When rhombohedral Er₂Sr₃O₆ (R-3c) is calculated with r2SCAN, the theoretical density is 6.70 g/cm^3 and the energy above the lowest-energy combination of other phases is 101 meV atom⁻¹.
When Rb2Ge5S11 (P1) is calculated with HSE06, the calculated VBM–CBM gap is 2.9 eV.
We ran r²SCAN+rVV10 on trigonal Rb₂O (P-3m1) and found that its theoretical density is 3.99 g/cm^3, its energy above the lowest-energy combination of other phases is 32 meV atom⁻¹ and its cohesive energy is 2.59 eV per atom. Experiment gives Rb2O (Fm-3m) a density of 4 g/cm³ and a cohesive energy of 2.57 eV per atom (atomization energy per formula unit).
When KNbF6 (Fm-3m) is calculated with PBE, the volume is 25 A^3/atom. In experiments on KNbF6 (P-4c2), the volume is 16.85 Å³/atom (diffraction).
When YCu3S3 (R-3) is calculated with HSE06, the calculated direct gap Eg^dir is 2.52 eV. As measured, YCu3S3 (trigonal, P-3) has a band gap of 1.78 eV (conductivity).
We ran HSE06 on rhombohedral BiLuO₃ (R3c) and found that its calculated VBM–CBM gap is 4.2 eV.
We ran r2SCAN on rhombohedral Pb₂Rb₂O₃ (R32) and found that its electronic dielectric permittivity εel (r2SCAN meta-GGA) is 4.42.
We ran PBE on orthorhombic Ni₃Zr (Pmmn) and found that its ΔEf is -0.4 eV per atom.